DFT results

When HfTiO4 (Pbcn) is measured, the density is 7.21 g/cm³. According to PBE, HfTiO4 [P-4m2] has a cell length a of 3.499 Å, a lattice parameter c of 5.255 Å, a ρ of 7.493 g/cm³ and an average nearest-neighbor distance of 1.980 Å.

At the PBE level, Mn3S2Se [I-4m2, #119] (remark: not the ground state) shows a net magnetic moment μ of 2.5 μ_B/atom.

According to PET-OMat-S (machine-learned potential), HfTiV2O8 [Pm, #6] has a cell volume per atom of 18 Å^3/atom.

According to mBJ, alpha-cristobalite-like carbon dioxide has a calculated Eg of 8.9 eV.

According to LDA (VWN), TaWTe4 [P-6m2, #187] (-3% biaxial strain in the (0001) plane) has a density of states N(E) averaged over approximately EF ± 0.2 eV of 0.725 states/eV per atom.

At the PBE level, WTiV2O8 [P2/m, #10] (-3% uniaxial strain along [001]) shows a cell length a of 4.774 Å, a cell parameter along the b axis of 2.917 Å, a lattice parameter c of 9.101 Å, a ρ of 6.048 g/cm³, an average nearest-neighbor distance of 1.936 Å and a minimum distance from W to its nearest neighbors of 1.924 Å.

Experiment gives unstrained NaMgF3 (Pnma) a volume of 11.28 Å³/atom (diffraction). At the SevenNet-l3i5 (machine-learned potential) level, neighborite (sodium magnesium fluoride) (+3% uniaxial strain along [100]) shows a cell volume per atom of 12 Å^3/atom.

According to PBE+D3(BJ), TiVI6 [P-31m] (+0.5% uniaxial strain along [0001]) has a mean strain normal to the load axis of -0.072 %.

At the r²SCAN level, Ta3NbCr2N6 [Pm, #6] (no spin) shows a density of states N(E) averaged over approximately EF ± 0.4 eV of 0.545 states/eV per atom.

At the optB88-vdW level, CaFCl [P4/nmm, #129] (-0.75% biaxial strain in the (001) plane) (remark: doubtful) shows a reciprocal of the direction-averaged inverse hole effective mass of 1.778 m_0.

According to SevenNet-l3i5 (machine-learned potential), Cu4In3AlO8 [C2/m, #12] has a bulk modulus of 131 GPa.

According to rev-vdW-DF2, Cd2Bi2Te5 [P-3m1, #164] (+1.5% uniaxial strain along [1-100], other dimensions held) (remark: doubtful) has a density of states N(E) averaged over approximately EF ± 0.2 eV of 0.085 states/eV per atom.